First-principles data

## GeSi5 in I-4m2
Tersoff (force field) results
remark: without LO-TO splitting
top optical phonon: 525 cm⁻¹

## InB3N2As2 in P3m1
GFN1-xTB (tight binding) results
remark: without LO-TO splitting
top optical phonon: 876 cm⁻¹

## HfSeO, isolated sheet, both in-plane lattice constants changed by +1%
DFT (PBE) results
remark: without LO-TO splitting
top optical phonon: 438 cm⁻¹

## magnesium metastannate in P4mm
DFT-LDA results
remark: without LO-TO splitting
top optical phonon: 698 cm⁻¹

## ordered In0.5Ga0.5Se, isolated sheet
PET-OMat-S+D3(BJ) (machine-learned potential) results
remark: without LO-TO splitting
top optical phonon: 263 cm⁻¹

## wurtzite InAs in P63mc
DFT (PBEsol) results
remark: without LO-TO splitting
top optical phonon: 218 cm⁻¹
lab value: InAs (P63mc): highest zone-centre phonon 217.2 cm⁻¹ (nanostructure, 78 K, Raman scattering)

## Rb2PtC2 in P-3m1
DFT (PBE) results
remark: without LO-TO splitting
top optical phonon: 1776 cm⁻¹
lab value: highest zone-centre phonon 1833 cm⁻¹ (powder, Raman)

## ordered Ge0.25Si0.75O2 in C2/m
SevenNet-0 (machine-learned potential) results
remark: without LO-TO splitting
top optical phonon: 912 cm⁻¹

## calcite-type scandium borate in R-3c
DFT (PBEsol) results
remark: without LO-TO splitting
top optical phonon: 1216 cm⁻¹

## RbMg4YAs4 in P2/m
MACE-MPA-0 (machine-learned potential) results
remark: without LO-TO splitting
top optical phonon: 280 cm⁻¹

## NaCl-type yttrium monotelluride
DFT (PBE) results
remark: without LO-TO splitting
top optical phonon: 165 cm⁻¹

## barium indium tantalate in P4/mmm
DFT (PBE) results
remark: without LO-TO splitting
top optical phonon: 727 cm⁻¹

## β-Si3N4 in P63/m, -1.6% biaxial strain in the (0001) plane
r2SCAN meta-GGA results
remark: without LO-TO splitting
top optical phonon: 1096 cm⁻¹
lab value: unstrained Si3N4 (P63/m): highest zone-centre phonon 1047 cm⁻¹ (Raman)

## Ag3Sn in Pm-3m
DFT (PBE) results
remark: without LO-TO splitting
top optical phonon: 135 cm⁻¹

## Mg3RuC4 in Immm
MACE-MPA-0 (machine-learned potential) results
remark: without LO-TO splitting
top optical phonon: 1040 cm⁻¹

## C40 chromium disilicide in P6222, under an applied pressure of 3 GPa
PET-OMAD-S (machine-learned potential) results
remark: without LO-TO splitting
top optical phonon: 478 cm⁻¹
lab value: CrSi2 (P6422) at ambient pressure: highest zone-centre phonon 456 cm⁻¹ (single crystal, 295 K, circularly polarised Raman)